DFT results

r2SCAN+U run on orthorhombic UTa3O10 [Fddd] finished: U-projected spin moment magnitude from a calculation with spin-orbit coupling = 0.73 μ_B, net μ_spin (SOC) = 0.94 μB per formula unit
r2SCAN run on ZrNbCAs [P-3m1] finished: shear elastic modulus = 126 GPa, elastic modulus = 310 GPa, Poisson's ratio ν = 0.23, density = 7.34 g/cm3, incompressibility K = 192 GPa, universal elastic anisotropy index = 0.27
r2SCAN run on monoclinic Sc2(SeO4)3 [P21/c] finished: heat of formation = -1.65 eV per atom
r2SCAN run on Ti3Fe4Si4 [Immm] finished: ωp = 2.33 eV, RMS Fermi velocity = 2.23 ×10⁵ m/s, interconnect figure of merit ρλ = 22.3 ×10⁻¹⁶ Ω m², lowest free-carrier plasma energy = 1.97 eV, maximum plasma frequency = 2.50 eV, ρλ product along the best axis = 19.9 ×10⁻¹⁶ Ω m²
r2SCAN+rVV10 run on orthorhombic KAgZrSe3 [Cmcm] finished: K 3p electron count per atom (filled states) = 6.0, centroid of the occupied K 3p PDOS (E_VBM = 0) = -14.17 eV, Ag 4d electron count per atom (filled states) = 9.7, centroid of the occupied Ag 4d PDOS (E_VBM = 0) = -4.55 eV, Zr 4d electron count per atom (filled states) = 2.7, Se 4p electron count per atom (filled states) = 4.8
r2SCAN+rVV10 run on K4Tl3Cl8 [C2/m] finished: electronic density of states N(EF) with SO coupling = 0.50 per eV per atom
r2SCAN+rVV10 run on monoclinic Tl2CeSb2S6 [C2/m] finished: Sb 5s electron count per atom (filled states) = 1.9, centroid of the occupied Sb 5s PDOS (E_VBM = 0) = -7.76 eV, Sb 5p electron count per atom (filled states) = 2.2, S 3p electron count per atom (filled states) = 4.6, centroid of the occupied S 3p PDOS (E_VBM = 0) = -2.43 eV
r2SCAN run on tetragonal Au3Zn [I41/acd] (remark: metallic, and in good metals electrons carry most of the heat) finished: B/G = 4.58, longitudinal speed of sound = 3.37 km s⁻¹, transverse sound velocity = 1.39 km s⁻¹, average sound speed v_avg = 1.57 km s⁻¹, Debye temperature (ΘD) = 183 K, κ_min = 0.52 W/m·K
r2SCAN run on orthorhombic K4O(NO2)2 [Ccce] finished: heat of formation = -1.04 eV per atom
r2SCAN run on orthorhombic Sc6Ni5Ga [Cmmm] finished: unscreened free-carrier plasma energy ħω_p = 5.08 eV, minimum Drude plasma frequency over polarization directions = 4.77 eV, lowest plasmon excitation energy = 13.72 eV, solar absorptance of an opaque sample = 42 %, daylight transmission at 10 nm thickness = 45 %, width of the hyperbolic frequency range = 0.00 eV
r2SCAN+SOC run on monoclinic CaCuScSe3 [P21/m] finished: SOC-induced valence-band spin splitting = 0.00 meV, valence-band spin-splitting constant = 0.00 eV Å, SOC-induced conduction-band spin splitting = 0.00 meV, coefficient α of the linear-in-k spin splitting in the conduction band = 0.00 eV Å
r2SCAN+rVV10 run on trigonal CsRb2Bi2Cl9 [P-3m1] finished: energy above the convex hull = 26 meV per atom, crystal binding energy relative to isolated atoms = 3.13 eV per atom, density = 3.83 g/cm3, formation enthalpy with spin-orbit coupling = -1.687 eV per atom
r2SCAN+rVV10 run on rhombohedral ScIn2Se4 [R-3m] finished: lightness (L*) = 50, color coordinate a* = 2, b* = -15, metric chroma C*ab = 15
r2SCAN run on orthorhombic AmMgH4 [Cmc21] finished: site-projected magnetic moment of Am = 5.90 μ_B
r2SCAN+U shifted to the HSE06 gap run on monoclinic NaAgCrCl6 [C2] finished: long-wavelength index of refraction = 2.06, high-frequency dielectric constant = 4.23, real part of the complex refractive index at 589 nm = 2.73, long-wavelength refractive-index anisotropy = 0.387, Δn(589 nm) = 1.728, threshold energy for direct absorption of 1 per micrometer = 1.45 eV
r2SCAN run on Sc4PtGaO [Cmcm] finished: imaginary part of the interband dielectric function at 0.5 eV = 17, imaginary part of the interband dielectric function at 0.75 eV = 29, imaginary part of the interband dielectric function at 1 eV = 27, imaginary part of the interband dielectric function at 1.25 eV = 26, imaginary part of the interband dielectric function at 1.5 eV = 23, imaginary part of the interband dielectric function at 2 eV = 17
r2SCAN run on Ti4VZn [C2/m] finished: single-crystal elastic constant C44 = 55.5 GPa, single-crystal elastic constant C55 = 66.3 GPa, single-crystal elastic constant C66 = 87.2 GPa, single-crystal elastic constant C15 = -29.3 GPa, single-crystal elastic constant C25 = 8.6 GPa, single-crystal elastic constant C35 = 17.5 GPa
r2SCAN run on Mg3AuZn2 [Cmmm] finished: electronic density of states at the Fermi level N(EF) = 0.29 per eV per atom
r2SCAN+U+rVV10 run on trigonal HfTiCl6 [P-31c] finished: Curie-Weiss temperature θCW = -12 K
r2SCAN run on tetragonal ZrGeO4 [I41/amd] finished: shear elastic modulus = 89.2 GPa, elastic modulus = 235 GPa, Poisson's ratio ν = 0.32, density = 5.35 g/cm3, incompressibility K = 210 GPa, universal elastic anisotropy index = 1.1; vs experiment: ZrGeO4 (I41/a): bulk modulus = 238 GPa (high-pressure angle-dispersive powder X-ray diffraction)
r2SCAN run on tetragonal Y2CuGa2 [P4/mbm] finished: magnetisation μ0M = 0.032 T, spin polarization at the Fermi level = -16 %
r2SCAN+U run on monoclinic CaLaCuGaO5 [Cm] finished: largest on-site spin moment (sphere-integrated) = 0.60 μ_B, average spin splitting within 1 eV below the valence band maximum = 0.008 eV, splitting between spin-up and spin-down bands averaged over the bottom 1 eV of empty states = 0.001 eV, altermagnetic stabilisation energy, min E_other − min EAM = 0.1 meV per magnetic atom
r2SCAN run on Mo2Cu3Ga8 [I-43d] (remark: metallic, and in good metals electrons carry most of the heat) finished: B/G = 1.93, longitudinal speed of sound = 5.16 km s⁻¹, transverse sound velocity = 2.86 km s⁻¹, average sound speed v_avg = 3.18 km s⁻¹, Debye temperature (ΘD) = 375 K, κ_min = 0.94 W/m·K
r2SCAN run on hexagonal Ta4ZnSiC2 [P-6m2] finished: ε′(633 nm) = 1.9, imaginary part of the dielectric function at 633 nm = 19